At the r²SCAN+rVV10 level, trigonal Bi2Ge2Se5 in P-3m1, no. 164 shows an average volume per atom of 25.9 A^3/atom.
According to r2SCAN meta-GGA, trigonal ScHfWReC4 in P3m1, no. 156 has an average volume per atom of 11.0 A^3/atom.
In experiments on KCuSe (P63/mmc), the volume is 24.06 Å³/atom (diffraction). According to HSE06+D3, hexagonal KCuSe in P6_3/mmc, no. 194 has an average volume per atom of 22.6 A^3/atom.
In experiments on CsAgO (I4/m), the volume is 27.01 Å³/atom (diffraction). According to r2SCAN meta-GGA, CsAgO in Cmcm has an average volume per atom of 30.0 A^3/atom.
According to r²SCAN+rVV10, monoclinic NaRhSi2O6 in C2/c, no. 15 has an average volume per atom of 10.6 A^3/atom.
In experiments on KBiF6 (P-4c2), the volume is 17.33 Å³/atom (diffraction). According to DFT (PBE), rhombohedral KBiF6 (potassium hexafluorobismuthate) in R-3, no. 148 has an average volume per atom of 25.1 A^3/atom.
According to HSE06+D3, ZnSbO2Cl in P21/m has an average volume per atom of 15.8 A^3/atom.
At the r2SCAN meta-GGA level, AgMnF5 in C2/c shows an average volume per atom of 14.6 A^3/atom.
According to HSE06 hybrid DFT, double perovskite Sr2FeIrO6 in C2/m, no. 12 has an average volume per atom of 12.1 A^3/atom.
According to DFT (PBE), hexagonal ScFe3Co2 in P6/mmm, no. 191 has an average volume per atom of 13.4 A^3/atom.
As measured, UVO5 (Pbcm) has a volume of 13.12 Å³/atom (diffraction). According to r²SCAN+rVV10, orthorhombic UVO5 in Pma2, no. 28 has an average volume per atom of 13.1 A^3/atom.
In experiments on ZrO2 (P21/c), the volume is 11.74 Å³/atom (diffraction). At the r2SCAN meta-GGA level, cotunnite-type ZrO2 in Pnma shows an average volume per atom of 10.1 A^3/atom.
Measurements on RbAgHfTe3 (P21/m) find a volume of 31.51 Å³/atom (diffraction). At the DFT (PBE) level, orthorhombic RbAgHfTe3 in Cmcm, no. 63 shows an average volume per atom of 32.8 A^3/atom.
According to LAK, orthorhombic LiSiP in Cmcm, no. 63 has an average volume per atom of 18.1 A^3/atom.
At the r2SCAN meta-GGA level, monoclinic MnCoGeSi in P2_1, no. 4 shows an average volume per atom of 12.1 A^3/atom.
According to r²SCAN+rVV10, triclinic SiBS4 in P1, no. 1 has an average volume per atom of 23.8 A^3/atom.